{"formula": "CuInPdTi", "sg": "F-43m, no. 216", "xc": "vdW-DF-cx", "volume [Å^3/atom]": 15.7}
{"formula": "A15 trivanadium silicide", "sg": "Pm-3n, no. 223", "case": "uniaxial strain ∥ [110]: -0.5%", "xc": "DFT (PBEsol)", "volume [Å^3/atom]": 12.6, "experiment": "unstrained V3Si (Pm-3n): volume = 13.30 Å³/atom (diffraction)"}
{"formula": "BaSiZn2", "sg": "P63/mmc, no. 194", "xc": "HSEsol", "volume [Å^3/atom]": 23.0}
{"formula": "Al6AsNP4", "sg": "P3m1, no. 156", "case": "P = 4 GPa", "xc": "CHGNet 0.3.0 (machine-learned potential)", "volume [Å^3/atom]": 18.4}
{"formula": "rock salt lanthanum mononitride", "case": "P = 9 GPa", "xc": "DFT (PBEsol)", "volume [Å^3/atom]": 17.0, "experiment": "LaN (Fm-3m) at ambient pressure: volume = 18.50 Å³/atom (diffraction)"}
{"formula": "low quartz (silicon(IV) oxide)", "xc": "rigid-ion Morse (force field)", "volume [Å^3/atom]": 12.7, "experiment": "volume = 12.56 Å³/atom (diffraction)"}
{"formula": "Ag6NbPS8", "sg": "P-4m2, no. 115", "xc": "hybrid DFT (HSE06)", "volume [Å^3/atom]": 30.8}
{"formula": "hexagonal tungsten monocarbide", "case": "(11-20)-plane biaxial strain: -1.5%", "xc": "HSEsol", "volume [Å^3/atom]": 9.9, "experiment": "unstrained WC (P-6m2): volume = 10.38 Å³/atom (300 K, diffraction)"}